| formula | space group | case | theory | volume [Å³/atom] | measured |
|---|---|---|---|---|---|
| wurtzite AlN | P63mc | +1% uniaxial strain along [0001] | SCAN+rVV10 | 10.4 | unstrained AlN (P63mc): volume = 10.43 Å³/atom (diffraction) |
| ordered Ba<sub>0.5</sub>Sr<sub>0.5</sub>O | Pbcm | (2+2) SL | rigid-ion Morse (force field) | 19.0 | - |